DFT results

Compound  Symmetry  System  Method  Remark  Result  measured
GaIn2P3  Imm2  -1.6% uniaxial strain along [010]  PET-OMAD-S (machine-learned potential)  -  lowest q = 0 optical phonon frequency ν_opt (minus sign if imaginary) 63.14 cm^-1  -
MnN2Sn  C2/m  +2.4% biaxial strain in the (010) plane, other dimensions held  DFT (PBE)  doubtful  DOS within ~0.4 eV of EF 0.082 states/eV per atom  -
wurtzite aluminum phosphide  -  on the lattice of GaP  GW (G0W0@PBE)  -  calculated energy gap 2.8 eV  unstrained AlP (zincblende, F-43m): band gap 2.43 eV (300 K, indirect)
GaAlN2  P3m1  P3m1 order with 17% unlike pairs  PET-OMat-S (machine-learned potential)  -  volume 11 Å3/atom  -
O6Ti3V  Pm  -2% uniaxial strain along [010]  DFT (PBEsol)  -  unit cell dimension a 4.883 Å; unit cell dimension b 2.845 Å; c 7.685 Å; density ρ 4.670 g/cm³; average nearest-neighbour interatomic distance 1.973 Å; d_min(O–first shell) 1.915 Å  -
HfN3TiZr  Imm2  -0.8% biaxial strain in the (001) plane  PET-MAD-S 1.6 (machine-learned potential)  -  E_strain 2.021 meV per atom; mean in-plane stress σ∥ (positive = tensile) -3.646 GPa  -
AuRbSe  Cmcm  +2.4% biaxial strain in the (100) plane  DFT (PBEsol)  -  calculated Eg^dir 1.871 eV  -
zinc-blende aluminum arsenide  -  -1% biaxial strain in the (001) plane  DFT (PBE)  -  calculated energy gap 1.4 eV  unstrained AlAs (F-43m): band gap 2.16 eV (approximate)
BN4Sc3  Cmc2_1  -  DFT (r2SCAN)  -  effective mass of electrons 0.71 m_e  -
Ge3STe2  I4/mmm  -  r²SCAN+rVV10  doubtful: it includes the strain energy of another functional's geometry  formation enthalpy 0.0 eV per atom  -
Ga6P5As  P-4m2  +1% uniaxial strain along [100]  revPBE  -  calculated energy gap 1.5 eV  -
germanium monoxide  -  two-dimensional structure  DFT (PBE)  -  electron affinity (EA) 3.2 eV  -
ordered Sn0.75Ge0.25O2  C2/m  -  MS2  doubtful: it includes the strain energy of another functional's geometry  formation enthalpy -1.9 eV per atom  -
MnFeCo3Pt3  R-3m  on the lattice of MnFeCo3Ni3  DFT (PBEsol)  doubtful  net magnetic moment μ 1.2 μB per atom  -
PPb  Fm-3m  at 4 GPa  WC  -  calculated energy gap 0.0 eV  -
BST50  Fm-3m  +1.5% uniaxial strain along [111]  DFT (PBEsol)  -  calculated Eg^dir 1.765 eV  BaSrTi2O6 (alloy, Pm-3m): smallest direct gap 3.96 eV (film, optical transmittance)
HfO6Zr2  Immm  -  DFT (LDA)  -  calculated energy gap 3.3 eV  -
CsGaS2-mC16  -  +2.4% biaxial strain in the (001) plane  GLLB-SC  -  calculated Eg^dir 5.529 eV  -
rutile (titanium dioxide)  -  -1.5% biaxial strain in the (001) plane  Buckingham (force field)  without LO-TO splitting  ω_max(Γ) 915 cm^-1  unstrained TiO2 (rutile, P42/mnm): highest zone-centre phonon 826 cm⁻¹ (B2g, highest Raman-active mode)
MnP-type NiSi  Pnma  -  DFT (PBEsol)  -  maximum distance from Ni to its first-shell neighbors 2.667 Å  -
InNa3Se2  Pmmm  -  DFT (r2SCAN)  doubtful: the k-mesh, or the interpolation on it, may be too coarse  unit cell dimension b 5.424 Å; density ρ 3.005 g/cm³; average nearest-neighbour interatomic distance 2.774 Å; d_min(Se–first shell) 2.712 Å  -
titanium orthosilicate  P2  +3% uniaxial strain along [001], other dimensions held  r²SCAN+D3(BJ)  -  E_strain 2.196 meV per atom; σ_uniaxial (tensile > 0) 1.618 GPa  -
Na2NbO6Ta  P4/mmm  -4.5% biaxial strain in the (001) plane, other dimensions held  DFT (PBEsol)  -  E_strain 95.89 meV per atom; mean in-plane stress σ∥ (positive = tensile) -31.11 GPa  -
AlGa4InN6  P3m1  -3% uniaxial strain along [0001], other dimensions held  PBE0@PBE  -  calculated Eg^dir 3.169 eV  -